DFT results

Ta3VO10 (Pm) by TPSS => computed band gap 1.81 eV
TiBiAl2O6 (R3) by PW91 => computed band gap 0.00 eV
Cu7In3 (C2), +2% uniaxial strain along [010], other dimensions held by DFT-PBEsol => computed band gap 0.00 eV
IrMn (P4/mmm), -1.5% uniaxial strain along [110] by DFT-PBEsol => computed band gap 0.00 eV
B1 potassium fluoride by PBE0 => computed band gap 9.02 eV; vs measured: band gap = 10.8 eV (rock salt, mostly low-temperature values)
diruthenium phosphide (Pnma), +1% (001) biaxial strain, out-of-plane dimension fixed by DFT-PBE => computed band gap 0.00 eV
PbZnSeTe (P3m1) by HSE06@PBE => computed band gap 0.97 eV
Mg$_2$In$_3$As$_3$ (P4mm) by DFT-PBE => computed band gap 0.00 eV
inverse perovskite Ti$_3$InN, at 1.5 GPa by RPBE => computed band gap 0.00 eV
HfPtSe$_3$Te, nanosheet by DFT-PBE => computed band gap 0.00 eV
Al$_2$AsP (P-4m2), cell parameters taken from Ga$_2$AsP by PBE0 => computed band gap 2.63 eV
Al$_2$PSb (P3m1), -1.5% strain applied along the [11-20] axis by HSE06@PBE => computed band gap 0.86 eV
WMoS$_2$Se$_2$ (P3m1) by HSE06@PBE => computed band gap 1.16 eV; vs measured: WMoS2Se2 (alloy, P63/mmc): optical gap = 1.74 eV (nanostructure, UV-Vis absorbance)
Ba$_2$HfO$_4$ (I4/mmm) by GW (G₀W₀@PBEsol) => computed band gap 4.88 eV
SrMg$_4$Hf (P-6m2) by DFT-r2SCAN => computed band gap 0.00 eV
CO2 (P6222), at 3 GPa by mBJ => computed band gap 8.06 eV